Simulation summary

rutile NiF2 in No. 136 by r2SCAN -> highest spin moment of any atom 1.716 Bohr magnetons; vs experiment: ordered moment = 2 μB (tetragonal, for Ni, 23 K)
nitratine (NaNO3) in R-3c by GW (G₀W₀@PBEsol) -> theoretical energy band gap 7.15 eV
Pt3Pd3GeSi2 in Amm2 by rSCAN -> average DOS within approximately ±0.2 eV of the Fermi level 0.199 states/eV per atom
Al2PAs in No. 160, under biaxial strain of +3% in the (0001) plane by PBEsol -> static relative permittivity 11.5
BaPbO2 in No. 123 by GW (G₀W₀@LDA) -> theoretical energy band gap 1.34 eV
Cr5MnO12 in C2 by PBE+U -> highest spin moment of any atom 4.070 Bohr magnetons
cubic LaTiO3 in No. 221 by r2SCAN -> formation enthalpy -3.48 eV/atom
4H-SrMnO3, under uniaxial strain of +2.4% in the [1-100] direction, other dimensions fixed by CHGNet 0.3.0 (machine-learned potential) (remark: not the ground state) -> strain energy per atom 3.164 meV/atom, uniaxial stress σ (positive in tension) 3.366 GPa
LiTiO3 in No. 99 by PBEsol -> average DOS within approximately ±0.2 eV of the Fermi level 0.498 states/eV per atom
Zn2STe in P3m1, +3.38% shear strain between [1-100] and [11-20] by LDA -> theoretical energy band gap 0.28 eV; vs experiment: unstrained ZnS0.5Te0.5 (alloy): band gap = 2.36 eV
ZrTi3O8 in No. 8, under biaxial strain of +0.8% in the (100) plane by r²SCAN+D3(BJ)-ATM (remark: doubtful) -> electron effective mass m* 2.28 m_0
Ti5NbC3N3 in P3m1, -2% uniaxial strain along [1-100] by PBE -> average DOS within approximately ±0.4 eV of the Fermi level 0.329 states/eV per atom, strain energy per atom 5.865 meV/atom, uniaxial stress σ (positive in tension) -9.376 GPa
InGa3O6 in No. 146, under biaxial strain of +2% in the (0001) plane, other dimensions fixed by PBEsol -> electron effective mass m* 0.18 m_0
Hg2MgS2Se in No. 119 by PBE+D3(BJ) -> electron effective mass m* 0.06 m_0
TaW2MoS8 in No. 187, under biaxial strain of +1% in the (0001) plane by LDA -> average DOS within approximately ±0.4 eV of the Fermi level 0.176 states/eV per atom
Ga3In2P5 in No. 160 by LDA -> formation enthalpy -0.31 eV/atom
PdGe in No. 51 by PBEsol -> average DOS within approximately ±0.2 eV of the Fermi level 0.354 states/eV per atom
Hf2TiVO8 in No. 8, under uniaxial strain of -2.25% in the [001] direction, other dimensions fixed by PBEsol -> theoretical energy band gap 0.37 eV
InScN2 in No. 123 by PET-MAD-S 1.6 (machine-learned potential) -> shear modulus (VRH average) 125.4 GPa, Young's modulus (Voigt–Reuss–Hill average) 310.0 GPa, elastic constant C11 391.4 GPa, elastic constant C12 76.34 GPa, elastic constant C13 125.5 GPa, elastic constant C33 324.8 GPa
SrCo2P2 in No. 139 by r2SCAN -> net magnetization 0.17 Bohr magnetons per atom
LuFe6Ge3Si3 in No. 187, under uniaxial strain of +1.6% in the [0001] direction by MS2 -> net magnetization 0.64 Bohr magnetons per atom
zinc-blende InAs, under biaxial strain of +2.25% in the (110) plane by SevenNet-l3i5 (machine-learned potential) -> minimum optical phonon frequency ω_min at the Γ point (imaginary modes negative) 189.4 cm^-1
gamma-Si3N4 in Fd-3m by r2SCAN (remark: doubtful: it includes the strain energy of another functional's geometry) -> formation enthalpy -1.16 eV/atom; vs experiment: formation enthalpy = -776 kJ/mol, or -1.149 eV/atom (powder, oxide melt drop solution calorimetry)
24R-SiC, at a pressure of 16 GPa by PBE -> cell length a 3.028 Å, cell parameter along the c axis 59.40 Å, crystallographic density Dx 3.388 g/cc, average nearest-neighbor distance ⟨dNN⟩ 1.854 Å, minimum first-shell distance around Si 1.853 Å, maximum first-shell bond length around silicon 1.861 Å; vs experiment: SiC (27R, R3m) at ambient pressure: a = 3.079, c = 67.996 Å; SiC (phase not stated) at ambient pressure: density = 3.18 g/cm³ (ceramic, sintered)